DFT results

PBEsol run on Mo2Pt3Pd (Pmm2) finished: N(E) within ~0.2 eV of E_F = 0.611 states/eV per atom
PBEsol run on CsI3 (Pnma), (001) surface, 5.0 Å film finished: specific surface energy = 0.1 J/m²
HSEsol run on SnGeSiN4 (P21/m), B_Ge, 25% B finished: computed widest DOS gap near the Fermi level E_F = 1.919 eV, computed highest occupied to lowest unoccupied eigenvalue gap = 0.670 eV, M_tot per cell = 1 μB, largest on-site spin moment = 0.402 μB
PBEsol+U run on NaCrSe2 (R-3m) finished: largest on-site spin moment = 3.149 μB [experiment: ordered moment = 2.3 μB (for Cr, neutron diffraction)]
PW91 run on LuF3 (10-10) (P-3m1), 16.5 Å film (remark: doubtful: it includes the strain energy of another functional's geometry) finished: specific surface energy = 0.1 J/m²
SCAN run on In2GaAsSb2 (Imm2) (remark: doubtful: it includes the strain energy of another functional's geometry) finished: ΔE_f = -0.2 eV per atom
LDA run on Cd2Zn3S3Se2 (R3m), (11-20) surface, 3.9 Å film finished: E_vac − E_VBM = 6.1 eV
PBE run on Ga2AlN3 (010) (Imm2), 9.5 Å film finished: E_vac − E_VBM = 5.8 eV
r2SCAN run on TaTi3Si4 (Pmmm), Nb_Ta, 1 in 4 finished: N(E) within ~0.4 eV of E_F = 0.547 states/eV per atom
PET-OMat-S (machine-learned potential) run on Rh2Co2NiPtAl6 (Imm2) finished: transverse acoustic velocity v_T in polycrystalline form = 2.380 km/s, Θ_D (elastic) = 340.9 K
WC run on WMo3N4 (P-3m1), neutral V_N (next to 3 Mo and 3 W), 32-atom cell finished: N(E) within ~0.4 eV of E_F = 0.410 states/eV per atom
PBE run on CsCl-type CoFe (110), 10.0 Å film finished: specific surface energy = 2.3 J/m²
rSCAN run on beta-LiAl (Fd-3m), neutral V_Al, 32-atom cell finished: N(E) within ~0.4 eV of E_F = 0.166 states/eV per atom
PBEsol run on Zr2Fe (I4/mcm) finished: mean atomic volume = 18 Å3/atom [experiment: volume = 19.01 Å³/atom (diffraction)]
PBEsol run on Na3Li3Cl4I2 (110) (P2/m), 3.5 Å film finished: computed energy gap = 3.8 eV
PBE run on Ni2Ge (Pnma), (001) surface, 7.3 Å film finished: work function = 4.6 eV